First-principles data

monoclinic CuMnO2 in C2/m by HSE06 => highest vibration at Γ, without the longitudinal shift, in HSE06 711 cm⁻¹, strength of the strongest infrared line in HSE06 1202 km/mol per formula unit, strength per volume of all the infrared lines in HSE06 47.26 km/mol per Å³, share of the strongest infrared line in the strength of all, in HSE06 55 %, frequency of the strongest infrared line in HSE06 513 cm⁻¹; vs expt.: highest zone-centre phonon 688.7 cm⁻¹ (powder, Raman scattering)
tetragonal CuBe2GaS4 in I-42m by HSE06 => highest vibration at Γ, without the longitudinal shift, in HSE06 567 cm⁻¹, scattering efficiency of the strongest Raman line between 150 and 450 cm⁻¹ in HSE06 474.3 10⁻⁹ per cm and steradian, scattering efficiency of all the Raman lines between 150 and 450 cm⁻¹, longitudinal ones aside, in HSE06 1093.2 10⁻⁹ per cm and steradian, share of the strongest Raman line between 150 and 450 cm⁻¹ in the spectrum's area, in HSE06 42 %, strongest Raman line between 150 and 450 cm⁻¹ in HSE06 370 cm⁻¹
orthorhombic Cu2ZnIn2S5 in C222_1 by HSE06 => highest vibration at Γ, without the longitudinal shift, in HSE06 344 cm⁻¹, strength of the strongest infrared line in HSE06 460 km/mol per formula unit, strength per volume of all the infrared lines in HSE06 11.65 km/mol per Å³, share of the strongest infrared line in the strength of all, in HSE06 19 %, frequency of the strongest infrared line in HSE06 233 cm⁻¹
AuSiP in R3m by HSE06+D3 => highest vibration at Γ, without the longitudinal shift, in HSE06 585 cm⁻¹, scattering efficiency of the strongest Raman line above 50 cm⁻¹ in HSE06 650.1 10⁻⁹ per cm and steradian, share of the strongest Raman line in the spectrum's area, in HSE06 35 %, scattering efficiency of all the Raman lines above 50 cm⁻¹, longitudinal ones aside, in HSE06 1873.7 10⁻⁹ per cm and steradian
orthorhombic LuMgCrS4 in Imma by HSE06 => highest vibration at Γ, without the longitudinal shift, in HSE06 378 cm⁻¹, strength of the strongest infrared line in HSE06 547 km/mol per formula unit, strength per volume of all the infrared lines in HSE06 18.61 km/mol per Å³, share of the strongest infrared line in the strength of all, in HSE06 20 %, frequency of the strongest infrared line in HSE06 222 cm⁻¹
rhombohedral LuSF in R-3m by HSE06 => highest vibration at Γ, without the longitudinal shift, in HSE06 460 cm⁻¹, scattering efficiency of the strongest Raman line above 50 cm⁻¹ in HSE06 190.9 10⁻⁹ per cm and steradian, scattering efficiency of all the Raman lines above 50 cm⁻¹, longitudinal ones aside, in HSE06 234.9 10⁻⁹ per cm and steradian, share of the strongest Raman line in the spectrum's area, in HSE06 81 %, frequency of the strongest Raman line in HSE06 218 cm⁻¹
tolovkite (IrSbS) in P213 by HSE06 => highest vibration at Γ, without the longitudinal shift, in HSE06 373 cm⁻¹, scattering efficiency of the strongest Raman line between 150 and 450 cm⁻¹ in HSE06 1053.1 10⁻⁹ per cm and steradian, scattering efficiency of all the Raman lines between 150 and 450 cm⁻¹, longitudinal ones aside, in HSE06 3964.9 10⁻⁹ per cm and steradian, share of the strongest Raman line between 150 and 450 cm⁻¹ in the spectrum's area, in HSE06 18 %
monoclinic Ca2Cu(PO4)2 in C2/m by HSE06 (remark: relaxed again into space group P-1) => highest vibration at Γ, without the longitudinal shift, in HSE06 1096 cm⁻¹, strength of the strongest infrared line in HSE06 1773 km/mol per formula unit, strength per volume of all the infrared lines in HSE06 44.84 km/mol per Å³, share of the strongest infrared line in the strength of all, in HSE06 23 %